Computed values

Q: What does DFT-PBEsol give for half-Heusler TaFeSb (space group F-43m) (+0.8% biaxial strain in the (111) plane)?
A: The wavenumber of the lowest-lying optical phonon at the Brillouin zone centre (negative if imaginary) is 180.2 cm⁻¹, the lattice thermal conductivity at room temperature, averaged over x, y and z is 27.43 W/(m·K), the phonon thermal conductivity perpendicular to the c-axis at room temperature is 27.51 W/(m·K), the c-axis phonon thermal conductivity κ_ph at room temperature is 27.28 W/(m·K) and the κ_l,avg (300 K, no isotope scattering) is 27.65 W/(m·K).
As measured, unstrained TaFeSb (F-43m) has a thermal conductivity of 8.8 W/(m K) (polycrystal, 295 K, laser flash).